Computed values

| compound | symmetry | system | functional | remark | result | expt. |
|---|---|---|---|---|---|---|
| hexagonal KCaCO3F | #187 | - | r²SCAN | - | cell volume per atom 14.2 Å³ per atom | volume = 14.32 Å³/atom (293 K, diffraction) |
| Cu | - | (001) film, about 7 Å thick, with Sn for the outermost Cu | GGA-PBEsol | - | nearest-neighbor distance averaged over all atoms 2.530 Å; distance between the outermost atomic planes 6.381 Å; minimum distance d_min from a substitution site to any atom in the rest of the slab 2.906 Å | - |
| ScInN2 | C2/m | - | GGA-PBEsol | - | lattice parameter a 10.69 Å; cell length b 3.232 Å; c lattice constant 5.567 Å | - |
| orthorhombic Bi4O4Cl3Br | #38 | two-dimensional structure, 1 layer thick | HSE | - | calculated energy band gap 3.62 eV | - |
| monoclinic TaVNb2O10 | #8 | - | GGA-PBEsol | - | cell volume per atom 13.2 Å³ per atom | - |
| Ti4Nb3Al9 | P4/mmm | neutral Al vacancy (next to 8 Al and 4 Ti), 32-atom cell, from the pure elements | SevenNet-0 (machine-learned potential) | - | ΔEf 1.57 eV | - |
| rock-salt CsCl | Fm-3m | (001) surface, 6.9 Å film | GGA-PBE | doubtful: it includes the strain energy of another functional's geometry | surface energy per unit area 0.07 J/m² | - |
| orthorhombic PdAuSn8 | #21 | - | PET-OMat-S (machine-learned potential) | without LO-TO splitting | highest optical phonon frequency at Γ 148 cm^-1 | - |
| orthorhombic Cd2SnO4 (dicadmium stannate) | #55 | (0 1 0) surface, 10.1-Å-thick slab | optB88-vdW | - | electron affinity χ 5.54 eV | - |
| orthorhombic ordered Zr0.5Ti0.5Si2 | #38 | (0 1 0) surface, 5.4-Å-thick slab | SevenNet-0 (machine-learned potential) | - | surface energy per unit area 1.71 J/m² | - |
| orthorhombic HfZrTiN3 | #44 | (0 1 0) surface, 4.4-Å-thick slab | GGA-PBE | - | E_vac − EF 2.47 eV | - |
| PtCoO2 delafossite | - | - | GGA-PBEsol | - | lattice parameter a 2.807 Å; c lattice constant 17.73 Å; ρ_calc 11.77 g/cc; nearest-neighbor distance averaged over all atoms 1.912 Å; closest atom–atom distance 1.887 Å | a = 2.82, c = 17.8 Å (delafossite) |